Compound; Symmetry; System; Theory; Remark; Calculated band gap [eV]; experiment
La₂SbSe; Fd3̄m; +2.4% biaxial strain parallel to (001), zero out-of-plane strain; DFT-HSE06; -; 0.00; -
Bi3SbS3; P21/m; -; DFT-HSE06; -; 1.08; -
Cs2K2Zn4Sb3P; Cm; -; HSE12; -; 1.03; -
C8H8N2O2; C2/c; at 3 GPa; HSE06+D3; -; 3.37; -
GdScCu₄; Pnnm; -; HSE12s; -; 0.00; -
Cu₃Bi; R3̄m; -; OFR2; -; 0.00; -
GaSe₂; P1; +2.4% [100] uniaxial strain; optB86b-vdW; -; 0.59; -
bronze-phase titanium dioxide; -; -; DFT-HSE06; -; 4.35; band gap 3.0 eV (TiO2 (B), n-type)
ZnGa5; Cmmm; -; r2SCAN+SOC; -; 0.00; -
Y₂CuPtGa₄Al₈; I4/mmm; -; DFT-r2SCAN; -; 0.00; -
Mg₂PtPd₃; Cmmm; -; HSE12s; -; 0.00; -
PbGeAs₂O₈; C2/m; constrained to the BaGeAs₂O₈ lattice; LC-ωPBE; -; 10.44; -
CrAuPd₆; P4/mmm; -; DFT-r2SCAN; not the ground state; 0.00; -
Sc₄P₂SbAsO₁₆; Immm; +1.2% [010] uniaxial strain; DFT-HSE06; -; 2.78; -
C₁₀H₁₄O₄Pt; P1̄; -2.4% biaxial strain parallel to (001), zero out-of-plane strain; DD-RSH-CAM; -; 5.44; -
RuNi12Ga3; P4/mmm; -; MS-PBEl; -; 0.00; -
Ag₃CuBr₈; R3̄m; 2 GPa; GFN1-xTB (tight binding); -; 0.00; -
Li₂HfBr₆; P3̄1m; -; RS-DDH; -; 5.14; -
FeNi₂Se₄; C2/m; uud state; DFT-HSE06; -; 0.00; FeNi2Se4 (C2/m): band gap 0 eV (metallic, no gap)
γ-gallium selenide; R3m; -; HLE17; -; 1.50; band gap 2.01 eV (295 K, photoluminescence peak)
MgLuPd4In2; R-3m; -; DFT-HSE06; -; 0.00; -
Ni3InSnS2; R-3m; -0.75% biaxial strain in the (0001) plane; DFT-HSE06; -; 0.00; -
TiGe₂SiO₈; Cmmm; -; LAK; -; 2.39; -
CaMn2Sb2; P-3m1; on the lattice of CaMn2Bi2; DFT-HSE06; -; 0.00; -